Crystal  Symmetry  Case  Functional  V/N [Å³ per atom]  experimental value
Li₄SiGeS₆  #1  -  DFT (r2SCAN)  19.8  -
InSnSe  #166  -  SevenNet-l3i5+D3(BJ) (machine-learned potential)  31.3  -
C₁₆H₈F₆O₆S₂  #2  at 3 GPa  rVV10  9.7  C16H8F6O6S2 (P-1) at ambient pressure: volume 11.34 Å³/atom (100 K, diffraction)
Hf2ZrSiC4  P3m1  P3m1 order with 40% unlike pairs  hybrid DFT (HSE06)  14.6  -
ScV2Ga4  I4/mmm  -  hybrid DFT (HSE06)  15.3  -
Ti4InPbN2  P-6m2  -  DFT (r2SCAN)  14.9  -
krypton  #225  -  rVV10  42.2  -
full-Heusler HfNi2Sn  Fm-3m  -  CHGNet 0.3.0 (machine-learned potential)  15.5  volume 15.19 Å³/atom (diffraction)
magnesium silicide  #225  +0.8% uniaxial strain along [111]  DFT (r2SCAN)  21.2  unstrained Mg2Si (Fm-3m): volume 21.34 Å³/atom (diffraction)
USiS  P4/nmm  -  TM  18.2  volume 19.59 Å³/atom (diffraction)
CdHg₃S₄  #160  +1.6% uniaxial strain along [1-100]  DFT (r2SCAN)  26.1  -
InRu2P  Cmcm  -  DFT (r2SCAN)  15.3  -
RaN2  C2/c  -1.5% biaxial strain in the (010) plane  DFT (PBEsol)  19.1  -
La6InGa  P-6m2  at 2 GPa  DFT (r2SCAN)  30.0  -
B5PAs3Sb  R3m  +3% biaxial strain in the (10-10) plane  DFT (PBEsol)  14.8  -
Heusler Co₂MnGa  #225  -  PET-OMat-S (machine-learned potential)  11.5  -